DFT results

- rhombohedral BaNiF6 (barium hexafluoronickelate(IV)) [R-3m, rhombohedral], +2% uniaxial strain along [1-100], other dimensions held: r²SCAN lowest optical phonon at the zone centre (negative if imaginary) -31.27 cm⁻¹, mean electronic relative permittivity 2.840, long-wavelength refractive index (mean over directions) 1.685
- tetragonal IrSi (iridium monosilicide) [P4/nmm, tetragonal]: SCAN (remark: doubtful: it includes the strain energy of another functional's geometry) formation energy -0.50 eV per atom [observed: IrSi (Pnma): formation enthalpy = -134 kJ/mol (298 K)]
- HfTaAl [Ima2], on the lattice of HfTaGa: r²SCAN mean distance to the nearest neighbour 2.696 Å, mean distance from the Al site to its 10 nearest neighbours 2.732 Å
- tetragonal AgCuPS4 [I-4, tetragonal], -4.5% biaxial strain in the (001) plane: GGA-PBEsol (remark: without LO-TO splitting) highest zone-center phonon frequency 517 cm⁻¹
- InSb2O4Br [P4/mmm]: GGA-PBEsol formation energy -1.38 eV per atom
- trigonal Sc2Ru3Sn [P-3m1, trigonal]: HISS+SOC density of states within about 0.2 eV of the Fermi level 0.426 states/eV per atom
- orthorhombic Al3VO4Cl4 [Fmm2, orthorhombic], on the lattice of Sc3VO4Cl4: r2SCAN0 net magnetic moment 0.17 μB per atom
- monoclinic CaPb2MoO6 [C2/m, monoclinic]: MS-PBEl (remark: doubtful) hole mass (harmonic mean over directions) 0.792 m_e
- tetragonal Ni2CuAl [P4/mmm, tetragonal]: WC (remark: doubtful: it includes the strain energy of another functional's geometry) formation energy -0.41 eV per atom [observed: Ni2CuAl (alloy, Pm-3m): formation enthalpy = -155.6 kJ/mol, or -0.4032 eV/atom (high-temperature direct reaction calorimetry)]
- tetragonal ordered Ir3Si0.5Ge0.5 [I-42m, tetragonal], +2.25% uniaxial strain along [001], other dimensions held: r²SCAN density of states within about 0.2 eV of the Fermi level 0.554 states/eV per atom, energy relative to the unstrained cell 11.01 meV/atom, uniaxial stress, positive in tension 10.81 GPa
- cubic Ba2HgIn [Fm-3m, cubic]: PET-OMAD-S (machine-learned potential) lowest optical phonon at the zone centre (negative if imaginary) 35.41 cm⁻¹
- 3R-WSe2 [R3m], +1% biaxial strain in the (0001) plane: GFN1-xTB (tight binding) (remark: doubtful: it relaxed to a cell whose proportions differ from the given one's by over 8%) energy relative to the unstrained cell 2.325 meV/atom, mean in-plane stress, positive in tension 1.954 GPa
- orthorhombic TaZr2TiN2 [Amm2, orthorhombic]: SevenNet-0 (machine-learned potential) volume 14.7 Å³ per atom
- hexagonal Nb3CoAl3Si2 [P-62m, hexagonal]: GGA-PBEsol formation energy -0.55 eV per atom
- tetragonal Ti2Bi [I4/mmm, tetragonal]: HSE volume 20.0 Å³ per atom
- cubic LiNbPtCd [F-43m, cubic]: GGA-PBEsol volume 15.6 Å³ per atom